First-principles data

Within DFT (PBE), PbCdPt3Ca3 [R-3m] is found to have a lowest zone-centre optic mode frequency (negative when imaginary) of -86.92 cm⁻¹.
NiCo3C2 [Pm] was studied in SevenNet-0 (machine-learned potential), where its formation energy per atom equals 0.05 eV/atom.
Pt2PdSi [P21/m] was studied in r²SCAN+rVV10 (remark: doubtful: it includes the strain energy of another functional's geometry), where its formation energy per atom equals -0.42 eV/atom.
Within r²SCAN+rVV10, a two-dimensional crystal of Mo2Nb2S5Se3 is found to have a N(E) within ~0.2 eV of EF of 0.515 states/eV per atom.
Within DFT (PBEsol), RhMo [P-6m2] is found to have a calculated VBM–CBM gap of 0.00 eV. Experimentally, RhMo (phase not stated) has a band gap of 0 eV (a metal, no gap).
bismuth telluride iodide [P63mc] was studied in rVV10, where its formation energy per atom equals -0.53 eV/atom. Experiment gives BiTeI (P3m1) a formation enthalpy of -82.58 kJ/mol, or -0.2853 eV/atom (298 K, EMF data of Aliev and Babanly 2008).
Al3Ga2InSb6 [Pm] was studied in DFT (PBEsol) (remark: without LO-TO splitting), where its highest Γ-point phonon frequency equals 319 cm⁻¹.
W4S3Se2Te3 [Pm] was studied in optB88-vdW, where its volume per atom equals 23.7 Å³ per atom.
Within DFT (PBE), AlZnCuMn [P4mm] (+3.38% shear strain between [100] and [001]) is found to have a magnetic moment of 0.60 μB/atom.
Mn4TaSc [P-6m2] (+2.4% biaxial strain in the (0001) plane) was studied in PET-OMat-S (machine-learned potential), where its volume per atom equals 13.8 Å³ per atom.
K3LaBr6 [Fm-3m] was studied in DFT (PBEsol), where its lowest zone-centre optic mode frequency (negative when imaginary) equals -55.55 cm⁻¹.
Zn3LaSi2 [P6/mmm] was studied in DFT (PBEsol), where its volume per atom equals 17.6 Å³ per atom.